Simulation summary

When L12 Ni$_3$Ge (Pm$\bar{3}$m) is calculated with PBEsol, the mass density is 9.422 g cm⁻³, the avg. NN distance r$_{NN}$ is 2.493 Å, the lattice constant a is 3.526 Å and the average Ge-site bond length (12 nearest neighbors) is 2.493 Å. In experiments on Ni3Ge (Pm-3m), a = 3.57 Å (ordered Cu3Au type).
We ran PET-OMAD-S (machine-learned potential) on AlB2-type ZrB2 (P6/mmm) (at 10 GPa) and found that its elastic constant C$_{44}$ is 256.2 GPa, its Poisson's ratio ν$_H$ in the Hill approximation is 0.160, its polycrystalline longitudinal sound velocity is 9.245 km s⁻¹, its aggregate shear-wave velocity V$_S$ is 5.881 km s⁻¹ and its Debye temperature from elastic constants is 904.1 K. When ZrB2 (P6/mmm) at ambient pressure is measured, the C44 is 247.5 GPa (single crystal, 300 K), the Poisson's ratio is 0.11 (polycrystal) and the Debye temperature is 585 K.
When hcp magnesium is calculated with PBE, the density of states within about 0.4 eV of the Fermi energy is 0.403 states/eV per atom.
When rhombohedral zinc silicon nitride (R3m) (-1.5% (0001) biaxial strain) is calculated with PBEsol, the elastic constant C$_{33}$ is 400.1 GPa, the elastic constant C$_{44}$ is 75.87 GPa, the elastic strain energy is 6.749 meV atom⁻¹, the ⟨σ$_∥$⟩ (tension positive) is -6.447 GPa, the Poisson's ratio ν$_H$ in the Hill approximation is 0.297 and the polycrystalline longitudinal sound velocity is 8.171 km s⁻¹.